Simulation summary

## CuCo2Ca2O5 (Amm2)
DFT-LDA results
remark: doubtful
density of states within about 0.2 eV of the Fermi level: 0.769 states/eV per atom
spin polarisation near the Fermi level: -66.90 %

## In4SiS3 (P2/c)
GGA-PBEsol results
formation energy: -0.32 eV/atom

## Sr3N2 (strontium nitride) (C2/m), +1.5% uniaxial deformation along [100]
r²SCAN results
electron effective mass: 0.26 m_e

## WTa3Ge3 (R3m)
TASK results
remark: doubtful
density of states within about 0.2 eV of the Fermi level: 0.741 states/eV per atom

## SnMn2Ge (I4mm), (001)-plane biaxial strain: +3%
HISS results
remark: doubtful: the cells may be in different spin or electronic states, so their differences needn't come from the stated change
density of states within about 0.2 eV of the Fermi level: 0.165 states/eV per atom
mean Fermi velocity: 3.249 10⁵ m/s
energy relative to the unstrained cell: -17.15 meV/atom
mean in-plane stress, positive in tension: 4.817 GPa

## Zn4Au5Hf (P4/mmm), (001)-plane biaxial strain: +2%
GGA-PBEsol results
density of states within about 0.2 eV of the Fermi level: 0.400 states/eV per atom
mean in-plane stress, positive in tension: 1.509 GPa

## chalcopyrite silver aluminium sulfide, sheared by +1.5% between the [110] and [001] axes
GLLB-SC results
electron effective mass: 0.25 m_e

## Sr3TiFe2O9 (P4/mmm)
rSCAN results
remark: doubtful: it includes the strain energy of another functional's geometry
formation energy: -2.70 eV/atom

## IrCoV2Si2 (P-4m2), constrained to the Nb2CoIrSi2 lattice
r²SCAN results
calculated smallest direct gap: 0.707 eV

## NiSi (C2)
SevenNet-l3i5 (machine-learned potential) results
volume: 11.3 Å³/atom
expt.: NiSi (Pnma): volume 12.15 Å³/atom (diffraction)

## Sc2CdS4 (R-3m)
PET-MAD-S 1.6+D3(BJ) (machine-learned potential) results
elastic constant C44: 12.53 GPa
Poisson's ratio (Hill average): 0.279

## Cd2InBiO6 (R3)
SevenNet-0 (machine-learned potential) results
formation energy: -1.14 eV/atom

## Ta2TiZrN4 (Pmm2), (001)-plane biaxial strain: +2%
SCAN results
density of states within about 0.2 eV of the Fermi level: 0.337 states/eV per atom
energy relative to the unstrained cell: 17.00 meV/atom
mean in-plane stress, positive in tension: 12.66 GPa

## inverse Heusler CoFe2Ge, +2% uniaxial deformation along [001]
r²SCAN results
volume: 11.6 Å³/atom

## InTe (indium monotelluride) (Pm-3m), at 1.5 gigapascals
GGA-PBEsol results
density of states within about 0.2 eV of the Fermi level: 0.642 states/eV per atom
mean Fermi velocity: 8.025 10⁵ m/s

## HfCd6O8 (Fm-3m), at 2 gigapascals
HSE12s results
calculated smallest direct gap: 1.890 eV

## Ta5Se4 (I4/m)
r²SCAN results
volume: 18.5 Å³/atom

## Hf2SnSrO6 (R3)
LDA+U results
calculated band gap: 3.02 eV

## NiAgS2 (P63/mmc), under biaxial strain of +2.25% in the (0001) plane, other dimensions fixed
MS2 results
density of states within about 0.2 eV of the Fermi level: 0.674 states/eV per atom

## Al2GaInN4 (P3m1)
GW (G0W0@HSE06) results
calculated smallest direct gap: 2.757 eV

## H4MnAs3NS6 (R3)
TASK results
magnetic moment: 0.33 μB/atom

## ZnNiCo2Lu4 (R-3m)
DFT-LDA results
remark: doubtful: it includes the strain energy of another functional's geometry
formation energy: -0.31 eV/atom

## Cu4KAs3 (P4/mmm)
GGA-PBEsol results
formation energy: -0.08 eV/atom

## alpha-MoB2 (P6/mmm), +0.5% uniaxial strain along [1-100]
r²SCAN results
mean transverse strain: -0.144 %

## FeNiCu2 (I-4m2)
r²SCAN results
formation energy: 0.06 eV/atom

## Ba2Mo3O8 (C2/m)
PBEsol+DMFT results
largest lasting moment of a d shell in the paramagnet: 2.580 μB
largest instantaneous moment of a d shell: 2.806 μB

## Pb3SnCs4Br12 (I4/m)
MACE-MPA-0+D3(BJ) (machine-learned potential) results
volume: 39.9 Å³/atom

## Al12NbHf3 (Im-3m)
r²SCAN results
density of states within about 0.4 eV of the Fermi level: 0.470 states/eV per atom

## NiCo3Lu2Si4 (I212121)
PET-OMat-S (machine-learned potential) results
volume: 14.3 Å³/atom

## khatyrkite (CuAl2)
r²SCAN results
density of states within about 0.4 eV of the Fermi level: 0.318 states/eV per atom

## WY6O12 (R-3)
GGA-PBEsol results
calculated smallest direct gap: 3.096 eV

## VKN2 (Fd-3m)
r²SCAN results
volume: 17.3 Å³/atom